{"formula": "PtPdSe4", "sg": "P21/c", "case": "(010) surface, 11.8 Å film", "xc": "PBE", "valence band maximum below the vacuum level [eV]": 4.5}
{"formula": "(010) Al5In surface", "sg": "C2/m", "case": "4.5 Å thick film", "xc": "MACE-MPA-0 (machine-learned potential)", "surface energy σ [J m-2]": 0.9}
{"formula": "WSiC2", "sg": "P3m1", "case": "antimony incorporated on the tungsten sublattice (Sb(W)) (site 1 of 2), sublattice concentration 1/8", "xc": "LDA", "DOS within ~0.4 eV of EF [states/eV per atom]": 0.303}
{"formula": "NiPtCd2Al8", "sg": "P2/m", "case": "neutral Cd vacancy (site 2 of 2), 24-atom cell", "xc": "PBEsol", "DOS within ~0.4 eV of EF [states/eV per atom]": 0.369}
{"formula": "SnKAs", "sg": "P63mc", "xc": "PET-MAD-S 1.6 (machine-learned potential)", "ΔEf [eV/atom]": -0.5}
{"formula": "RhTe2", "sg": "Pnnm", "case": "(100) surface, 8.1 Å film", "xc": "revPBE", "DOS within ~0.2 eV of EF [states/eV per atom]": 0.638}
{"formula": "KAgSb2S4", "sg": "C2", "xc": "PBEsol", "electron effective mass m* [m0]": 0.32}
{"formula": "(11-20) Bi2Ni2TiMg surface", "sg": "R3m", "case": "8.6 Å thick film", "xc": "MACE-MPA-0 (machine-learned potential)", "surface energy σ [J m-2]": 0.8}
{"formula": "YScAlN3", "sg": "Imm2", "xc": "PBEsol", "theoretical E_gap [eV]": 0.5}
{"formula": "GaAlN2", "sg": "P3m1", "xc": "PBE+D3(BJ)", "V/N [A^3/atom]": 11}
{"formula": "orthorhombic germanium selenide", "observed": "formation enthalpy -50.3 kJ/mol (298.15 K, fluorine combustion calorimetry)", "xc": "PET-OMAD-S (machine-learned potential)", "remark": "doubtful: it includes the strain energy of another functional's geometry", "ΔEf [eV/atom]": -0.2}
{"formula": "delta′-dititanium nitride", "case": "neutral interstitial titanium (Ti(i)), supercell of 30 atoms, under nitrogen-rich conditions", "xc": "PBEsol", "defect formation enthalpy ΔHf [eV]": 6.2}
{"formula": "PtNiCo4Fe6", "sg": "C2/m", "xc": "WC", "DOS within ~0.4 eV of EF [states/eV per atom]": 1.047, "spin polarisation near the Fermi level [%]": -47.80, "maximum atom-resolved spin moment [μ_B]": 2.646}
{"formula": "(100) CoFeMn surface", "sg": "I4mm", "case": "4.2 Å thick film", "xc": "PBEsol", "DOS within ~0.2 eV of EF [states/eV per atom]": 1.346}
{"formula": "hafnium trisulfide", "sg": "P21/m", "case": "scandium incorporated on the hafnium sublattice (Sc(Hf)), doped at 1 in 8, biaxially strained by +1.5% in the (001) plane", "observed": "undoped HfS3 (P21/m): band gap 1.95 eV", "xc": "LDA", "theoretical widest DOS gap near the Fermi level EF [eV]": 1.039, "theoretical HOMO-LUMO gap [eV]": 0.000}
{"formula": "WMoC", "sg": "P3m1", "case": "(11-20) surface, 4.5 Å film", "xc": "vdW-DF", "DOS within ~0.2 eV of EF [states/eV per atom]": 0.892}
{"formula": "HfTaNbC3", "sg": "I4mm", "case": "Mo substituting for Nb, 1 in 5", "xc": "r²SCAN", "a-axis lattice constant [Å]": 3.195, "lattice parameter c [Å]": 13.54, "doped-site bond distance d_avg, averaged over the 6 nearest neighbours [Å]": 2.273, "relative change in mean atomic volume [%]": -0.396}
{"formula": "(11-20) InAlGaP3 surface", "sg": "P3m1", "case": "5.9 Å thick film", "xc": "PBE", "valence band maximum below the vacuum level [eV]": 5.5}
{"formula": "(010) ordered Sn0.5Ge0.5N surface", "sg": "Ima2", "case": "3.9 Å thick film", "xc": "PBE0@PBE", "valence band maximum below the vacuum level [eV]": 5.8}
{"formula": "SiC", "sg": "P63/mmc", "case": "(10-10) surface, 12.4 Å film", "observed": "SiC (phase not stated): work function 3.5 eV (effective Richardson value, thermionic emission)", "xc": "PBEsol", "vacuum work function [eV]": 6.0}
{"formula": "ordered Sb2Te1.5Se1.5", "sg": "Cm", "xc": "LDA", "a-axis lattice constant [Å]": 19.42, "cell parameter along the b axis [Å]": 4.129, "lattice parameter c [Å]": 7.120, "theoretical density [g/cm3]": 6.502, "mean nearest-neighbour distance [Å]": 2.865, "angle β between the conventional lattice vectors a and c [degrees]": 98.05}
{"formula": "(001) alpha-lead fluoride surface", "case": "7.8 Å thick film", "xc": "HSE06@PBE", "CBM depth below vacuum [eV]": 2.0}
{"formula": "(010) ordered Ta0.5Nb0.5As0.5P0.5 surface", "sg": "Imm2", "case": "5.1 Å thick film", "xc": "PBE", "vacuum work function [eV]": 4.4}
{"formula": "HfTi6N7", "sg": "I4/mmm", "case": "S substituting for N (site 3 of 4), 14.3% S", "xc": "r2SCAN+rVV10", "DOS within ~0.4 eV of EF [states/eV per atom]": 0.368}
{"formula": "L12 MnPt3", "sg": "Pm-3m", "observed": "ordered moment 3.6 μB (for Mn)", "xc": "LDA", "DOS within ~0.2 eV of EF [states/eV per atom]": 0.902, "spin polarisation near the Fermi level [%]": 38.25, "maximum atom-resolved spin moment [μ_B]": 3.447}
{"formula": "ordered Al0.5In0.25Ga0.25P0.75As0.25", "sg": "Cm", "xc": "PBE", "Γ-point frequency of the computational cell's topmost phonon branch [cm⁻¹]": 426.7, "In3GaP3As–Al3GaP3As mixing energy (Cm endmembers as reference) [meV per atom]": 11.81}
{"formula": "CuSe2", "sg": "Pnnm", "case": "(100) surface, 10.0 Å film", "xc": "r2SCAN+rVV10", "vacuum work function [eV]": 5.1}
{"formula": "Hf2Ta3C5", "sg": "C2/m", "case": "neutral Ta vacancy (site 1 of 2), 30-atom cell", "xc": "PBEsol", "DOS within ~0.4 eV of EF [states/eV per atom]": 0.275}
{"formula": "PtSnS2Se2", "sg": "P3m1", "case": "arsenic incorporated on the selenium sublattice (As(Se)) (site 1 of 4), sublattice concentration 1/12", "xc": "PBE", "remark": "doubtful: it includes the strain energy of another functional's geometry", "ΔE_sub [eV]": 0.8}
{"formula": "PbCdLa3Ca3", "sg": "R-3m", "xc": "PBEsol", "DOS within ~0.4 eV of EF [states/eV per atom]": 1.048, "Hill shear modulus [GPa]": 18.85, "Young's modulus (Voigt–Reuss–Hill average) [GPa]": 47.47, "elastic constant C11 [GPa]": 58.83, "elastic constant C12 [GPa]": 22.70, "elastic constant C13 [GPa]": 16.33}
{"formula": "sulvanite-type copper niobium sulfide", "sg": "P-43m", "xc": "PBE", "directionally averaged hole effective mass (harmonic mean) [m0]": 0.827}
{"formula": "HfSTe", "case": "free-standing 2D crystal, +2% in-plane biaxial strain", "xc": "HSEsol", "theoretical widest DOS gap near the Fermi level EF [eV]": 0.659, "theoretical HOMO-LUMO gap [eV]": 0.659}